Calculated properties

SiC in P6₃/mmc
functional: GGA-PBE
N(E) within ~0.2 eV of EF: 0.123 states/eV per atom
structural energy difference relative to the P63mc form: 785.2 meV atom⁻¹

WVC₂ in Pmm2, biaxial ε∥ = -1.5%, (100) plane
functional: r²SCAN
N(E) within ~0.2 eV of EF: 0.688 states/eV per atom
mean Fermi speed: 3.190 10⁵ m/s
elastic strain energy: 10.32 meV atom⁻¹
average of the two in-plane principal stresses (tension taken as positive): -11.31 GPa

GeHfO4 in P21/m, +3% uniaxial strain along [100]
functional: GGA-PBE
average electron effective mass: 0.72 m₀

WMoO₆ in P4mm, biaxial ε∥ = +0.75%, (001) plane
functional: GGA-PBE
remark: doubtful
distance from oxygen to the closest atom in its first coordination shell: 1.717 Å

Ge₇Si₃ in R3m, +4.5% strain along the [0001] axis, no transverse cell relaxation
functional: GGA-PBE
average distance from each atom to its closest neighbor: 2.471 Å
distance from germanium to the closest atom in its first coordination shell: 2.469 Å
first-shell Ge bond distance (max.): 2.582 Å

Si₃GeO₈ in Cmmm
functional: GGA-PBE
remark: doubtful: it includes the strain energy of another functional's geometry
formation enthalpy: -2.27 eV/atom

β-Si₃N₄ in P6₃/m, [0001] axis strained uniaxially by +2.25%
functional: WC
remark: without LO-TO splitting
ω_max(Γ): 1021 cm-1
lab value: unstrained Si3N4 (P63/m): highest zone-centre phonon 1047 cm⁻¹ (Raman)

BaBF₄I in F-43m, with the lattice vectors of SrBF₄I
functional: HSE06
theoretical band-gap energy: 6.28 eV